Computed values

orthorhombic CuAuS in Cmcm was studied in HSE, where its formation energy from the elements equals -0.2 eV per atom.

rhombohedral disilicon hexaiodide in R-3 was studied in the Bethe-Salpeter equation (on r2SCAN's bands), where its BSE-calculated electron–hole binding energy of the lowest-lying spin-singlet exciton equals 1.111 eV, its first bright exciton energy above S1 equals 226 meV, its total oscillator strength f_tot of the first bright exciton equals 0.33 per nm³ and its exciton singlet–triplet splitting equals 336.9 meV.

cubic cadmium polonide in F-43m was studied in r²SCAN, where its net magnetic moment μ equals 0.0 μB per atom.

orthorhombic BiMgO3F in Amm2 was studied in r²SCAN, where its ρ_calc equals 6.63 g/cc, its decomposition energy (negative if stable) equals 108 meV per atom and its cohesion energy equals 4.13 eV per atom.

Within r2SCAN, of the electrons alone, at long wavelengths, cubic CaPa2N4 in Fd-3m is found to have a RI of 2.516 and a birefringence magnitude of 0.000.

Th3As4 in I-43d was studied in HSE, where its calculated smallest direct band-gap energy Eg,dir equals 0.78 eV, its ρ_calc equals 9.51 g/cc and its decomposition energy (negative if stable) equals -113 meV per atom. When it is measured, the band gap is 0.43 eV (experimental value quoted from the Gmelin handbook).

Within r2SCAN+D4, monoclinic WS4 in C2 is found to have a DOS effective mass of electrons mde of 1.65 mₑ, a smallest splitting between the lowest and next conduction bands near the conduction band minimum of 0.00 eV, an effective electron mass mn* in the direction of lowest mass of 0.30 mₑ, an energy separation to the next conduction band at the CBM of 0.00 eV, a density of states effective mass of holes mdh of 1.90 mₑ and a smallest energy separation to the next band among states near the valence band maximum of 0.29 eV.

tetragonal MgAg7 in I4/mmm was studied in r²SCAN, where its formation energy from the elements equals -0.1 eV per atom.

tetragonal CaNd3ON3 in P4/mmm was studied in PBEsol with Hubbard-I f levels, where its calculated band gap in the Hubbard-I approximation (zero or set by a 4f level) equals 0.0 eV.

trigonal V2WOs2Si in P-3m1 was studied in r²SCAN, where its net magnetic moment μ equals 0.0 μB per atom.

cubic WSI in F-43m was studied in r2SCAN, of the electrons alone, where its RI equals 2.857 and its birefringence magnitude equals 0.000.

Within r²SCAN, tetragonal KPt2P2 in I4/mmm is found to have a cell volume per atom of 22 Å³/atom.

Within r2SCAN+rVV10, orthorhombic SiOTe in Cmc2_1 is found to have a frequency of the lowest Γ-point optical mode of 70 cm^-1 and a maximum phonon frequency ω_max at Γ (with NAC) of 1135 cm^-1.

Within r²SCAN, Ga2GeS in I-42d is found to have a cell volume per atom of 22 Å³/atom.

matlockite-type calcium hydride chloride was studied in rev-vdW-DF2, where its cell volume per atom equals 16 Å³/atom. Experiment gives CaHCl (P4/nmm) a volume of 16.96 Å³/atom (diffraction).

Within rev-vdW-DF2, tetragonal barium hydride iodide in P4/nmm is found to have a ρ_calc of 5.20 g/cc and a decomposition energy (negative if stable) of -49 meV per atom. In experiments on it, the density is 4.8 g/cm³ (PbClF type, 298 K).